Calculated properties

[HSE06] 2H-WSSe (space group P6_3mc, No. 186), isolated sheet, 3 layers: calculated band gap = 0.82 eV [observed: WSSe (P3m1): optical gap = 1.9 eV (film, 1 layer, 0 K, photoluminescence)]
[PBEsol] 4H-Cu (space group P6_3/mmc, No. 194), neutral lattice vacancy (Vac_Cu) (site 1 of 2), 36-atom cell: electronic density of states near the Fermi level (within about 0.4 eV) = 0.291 states/eV per atom
[LDA] WSiC2 (space group P63mc) (remark: doubtful: it includes the strain energy of another functional's geometry): formation energy per atom = 0.32 eV per atom
[PBE] (100)-oriented TeSe surface (space group C2, No. 5), 11.1 Å film: surface energy γ = 0.48 J/m^2